Calculated properties

Formula & Symmetry & experiment & Functional & Remark & V/N [Å³ per atom] \\
\hline
tetragonal Ru2Si3 & P-4c2 & volume 13.47 Å³/atom (diffraction) & MACE-MPA-0 (machine-learned potential) & - & 14 \\
Al$_{3}$B$_{3}$N$_{3}$Sb$_{2}$P & P31m & - & MACE-MPA-0 (machine-learned potential) & - & 14 \\
intermetallic LaAu$_{2}$ZnGa$_{2}$ & P$\bar{3}$m1 & - & DFT (PBEsol) & - & 19 \\
InSbO$_{3}$ & R$\bar{3}$ & - & r2SCAN+D3(BJ) & - & 17 \\
Pd8SbTe2 & C2/m & - & DFT (PBEsol) & - & 17 \\
PbCl3 & Fm-3m & - & DFT-LDA & - & 37 \\
Cs$_{2}$ZnSnTe$_{3}$Se & Cm & - & GAM & - & 42 \\
Ni5SiSe2 & I4/mmm & - & rVV10 & - & 15 \\
scandium bismuth selenide Sc$_{2}$BiSe & C2/m & - & optPBE-vdW & - & 24 \\
intermetallic Au$_{12}$Zn$_{3}$Cu & Im$\bar{3}$m & - & SG4 & - & 16 \\
Pd$_{10}$SeS & P$\bar{1}$ & - & DFT (PBEsol) & - & 15 \\
ScIn3Ga2Al4N10 & C2 & - & PET-MAD-S 1.6 (machine-learned potential) & - & 12 \\
intermetallic Ti$_{2}$TlInSn$_{2}$ & Pm & - & DFT (r2SCAN) & - & 21 \\
intermetallic CaPdPtAu$_{4}$ & I$\bar{4}$m2 & - & hybrid DFT (HSE06) & - & 19 \\
intermetallic YSc$_{2}$Hf$_{3}$Ir$_{6}$ & Immm & - & r2SCAN+SOC & - & 17 \\
Ag$_{2}$HgGeTe$_{4}$ & I$\bar{4}$2m & - & DFT (PBEsol) & - & 31 \\
Mg2LaPt2 & I4/mmm & - & SevenNet-l3i5 (machine-learned potential) & - & 21 \\
intermetallic Ta$_{2}$VNi$_{6}$Zn$_{3}$ & Cmmm & - & PET-OMat-S (machine-learned potential) & - & 13 \\
intermetallic Sc$_{2}$Pd$_{3}$Au$_{4}$ & C2/m & - & PET-OMAD-S (machine-learned potential) & - & 16 \\
intermetallic AgIn$_{4}$ & I4/m & - & DFT (r2SCAN) & - & 24 \\
silver aluminum telluride AgAlTe$_{2}$ & I$\bar{4}$2d & volume 29.31 Å³/atom (diffraction) & PBE0 & - & 31 \\
Sn2PtS6 & C2/m & - & HSE06+D3 & - & 22 \\
Sr$_{2}$NiSbO$_{6}$ & Fm$\bar{3}$m & - & SCAN & - & 12 \\
Hg2SnGeAs2P2 & C2 & - & DFT (r2SCAN) & - & 25 \\
scandium germanide ScGe$_{2}$ & Cmcm & - & MACE-MPA-0 (machine-learned potential) & - & 19 \\
intermetallic LaAg$_{2}$Al$_{2}$ & I4/mmm & - & r2SCAN+D4 & - & 21 \\
beta-cristobalite-type GeO2 & I-42d & GeO2 (P42/mnm): volume 9.23 Å³/atom (diffraction) & hybrid DFT (HSE06) & doubtful: two programs disagree under PBEsol & 17 \\
intermetallic HfZr$_{5}$In$_{6}$ & Immm & - & DFT (r2SCAN) & - & 22 \\
magnesium ruthenium oxide MgRuO$_{4}$ & P2/c & - & DFT (PBEsol) & - & 11 \\
CdInPSe & R3m & - & DFT (r2SCAN) & - & 27 \\
In$_{3}$Ga$_{3}$STe$_{5}$ & Cm & - & r2SCAN+D3(BJ) & - & 31 \\
Ba$_{3}$TaNbTiO$_{9}$ & P3m1 & - & SG4 & - & 13 \\